Computed values

r²SCAN predicts that a (110) film of Cs2TlVF6 (about 13 Å thick) has an ionization energy of 3.7 eV. LDA gives the (001) surface of Ba2PN3 (space group P-1) (6.3 Å film) an ionization energy of 0.8 eV. PBEsol predicts that an AgInGeO4(100) slab (space group I-4) (8.1-Å-thick slab) has an ionization energy of 6.8 eV. PBEsol gives the (001) surface of BiSO3F (space group P21/m) (12.9 Å film) an ionization energy of 6.3 eV. r²SCAN gives the (100) surface of HgGeSe (space group P21/m) (7.9 Å film) (remark: doubtful: this method may have relaxed the cell to another structure than the given one) an ionization energy of 4.7 eV. r2SCAN+SOC predicts that the (110) surface of Zn3S2Se (space group Cmc21) (7.6 Å film) has an ionization energy of 6.3 eV. In experiments on SrSnO3 (Pnma), the ionisation energy is 7.923 eV (film, 11 nm, in situ UPS). r²SCAN gives the (001) surface of orthorhombic SrSnO3 (space group Pnma) (11.4 Å film) an ionization energy of 6.2 eV. vdW-DF-cx gives a sheet of PbBi2S4 (space group R-3m) (1 layer) an ionization energy of 6.4 eV. rVV10 predicts that a two-dimensional (2D) nanosheet of indium(II) sulfide (InS) (space group R-3m) (4-layer slab) has an ionization energy of 6.0 eV. r²SCAN gives an YCuOSe(100) slab (space group P4/nmm) (7.7-Å-thick slab) an ionization energy of 3.7 eV. PBEsol+D3(BJ) predicts that a film with its surfaces parallel to the (11-20) planes of HgZnS2 (slab thickness of about 8 Å, indexed in the ordered cell, S atoms nearest the surface replaced with Te) has an ionization energy of 5.4 eV. r2SCAN+SOC gives a K2PdS2(010) slab (space group Cmc2_1) (5.7-Å-thick slab) an ionization energy of 2.8 eV. r2SCAN+rVV10 predicts that the (010) surface of HCdOF (space group Pmn21) (11.0 Å film) has an ionization energy of 7.2 eV. HSE06 predicts that a film with its surfaces parallel to the (100) planes of Ba2Cu2O3 (slab thickness of about 13 Å, indexed in the ordered cell, Ba atoms nearest the surface replaced with Ca) has an ionization energy of 5.0 eV. HSE06 predicts that a two-dimensional (2D) nanosheet of In4TeSe2S has an ionization energy of 6.3 eV. PBEsol predicts that a RbNiInCl6(11-20) slab (space group P312) (9.5-Å-thick slab) has an ionization energy of 6.2 eV. LDA gives the point defect Vac_V[0] in a sheet of oxovanadium(V) phosphate (VPO5) (supercell size: 28 atoms) (remark: doubtful) an ionization energy of 8.1 eV. r²SCAN gives a (100)-oriented surface of magnesium titanium trioxide (MgTiO3) (space group P-1) (5.0-Å-thick slab) an ionization energy of 6.1 eV. r²SCAN gives a Sr2TeBr2(11-20) slab (space group P-3m1) (9.5-Å-thick slab) an ionization energy of 5.1 eV. HSE06 gives a Cd5S2Te3(100) slab (space group Imm2) (6.6-Å-thick slab) an ionization energy of 6.0 eV. r2SCAN+D3(BJ)-ATM gives a CdZnS2(110) slab (space group Pmc2_1) (10.2-Å-thick slab) an ionization energy of 6.2 eV. PBEsol predicts that a LaIrCoO6(11-20) slab (space group P312) (5.0-Å-thick slab) (remark: doubtful) has an ionization energy of 6.0 eV. HSE06 predicts that the (100) surface of RbAuSe (space group Cmcm) (13.5 Å film) has an ionization energy of 4.9 eV. r²SCAN gives the (110) surface of ZnGeN2 (space group I-42d) (4.8 Å film) an ionization energy of 6.0 eV.